First-principles data

We ran MACE-MPA-0 (machine-learned potential) on ZrN in P63/mmc, #194 (initial structure: NiAs type) and found that its V/N is 13 Å^3/atom. Experimentally, ZrN (Fm-3m) has a volume of 11.99 Å³/atom (diffraction).
When ε-InSe (under biaxial strain of -0.8% in the (0001) plane) is calculated with GW (G0W0@PBE), the calculated E_g (direct) is 1.008 eV. Measurements on unstrained InSe (P-6m2) find a band gap of 1.31 eV (4 K, near-band-edge photoluminescence peak).
We ran PBE+U on GdLiO2 in Pnma, #62 and found that its enthalpy of formation is -3.2 eV/atom.
When PbGePAs in R3m is calculated with PBE+D3(BJ), the average electron effective mass is 0.33 mₑ.
When alpha-Ge is calculated with PBE, the V/N is 24 Å^3/atom. Experiment gives it a volume of 22.64 Å³/atom (298 K, diffraction).
We ran PBE on Sr2Bi2O4BrCl in Amm2 (-0.75% biaxial strain in the (001) plane) and found that its harmonic average of the effective mass of holes over crystal directions is 2.696 mₑ, its strain energy is 1.029 meV per atom and its mean biaxial stress (tension positive) is -0.901 GPa.
We ran LAK on EuPbHfTiO6 in F-43m and found that its magnetic moment is 0.7 μ_B/atom.
We ran PBEsol on Cd3SSe2 in I4/mmm, #139 and found that its enthalpy of formation is -0.5 eV/atom.
We ran MACE-MPA-0 (machine-learned potential) on Ti2Ni in Fm-3m, #225 and found that its elastic constant C11 is 140.1 GPa, its elastic constant C12 is 90.41 GPa and its elastic constant C44 is -0.16 GPa.
When Pt3S4Se2 in P-3m1, #164 is calculated with PBE+SOC (remark: doubtful), the D(E) averaged from about 0.2 eV below to about 0.2 eV above E_F is 0.149 states/eV per atom.
When GeHfO4 in P21/c, #14 is calculated with HSE06@PBE, the calculated E_g (direct) is 4.080 eV.
When GaOsBa2O6 in Fm-3m, #225 is calculated with MACE-MPA-0 (machine-learned potential) (remark: not the ground state), the V/N is 13 Å^3/atom.
When face-centered cubic Co (ferromagnetic order) is calculated with r2SCAN, the V/N is 11 Å^3/atom. When Co (Fm-3m) is measured, the volume is 11.13 Å³/atom (diffraction).
We ran WC on NbTiC2 in P4/mmm, #123 and found that its D(E) averaged from about 0.2 eV below to about 0.2 eV above E_F is 0.317 states/eV per atom and its avg. Fermi velocity v_F is 6.265 10⁵ m/s.
We ran PET-OMAD-S (machine-learned potential) on AlZnLuC2 in P-4m2, #115 and found that its elastic constant C44 is 41.63 GPa, its Hill-averaged Poisson ratio is 0.273, its longitudinal wave velocity of the polycrystalline aggregate is 5.731 km/s, its polycrystalline transverse sound velocity is 3.203 km/s and its Debye temperature Θ_D from the average sound velocity is 442.2 K.
When CdSnSi2O7 in C2 (+0.75% biaxial strain in the (001) plane) is calculated with PBE, the maximum distance from Sn to its first-shell neighbors is 2.111 Å and the lattice strain perpendicular to the (001) planes is -0.784 %.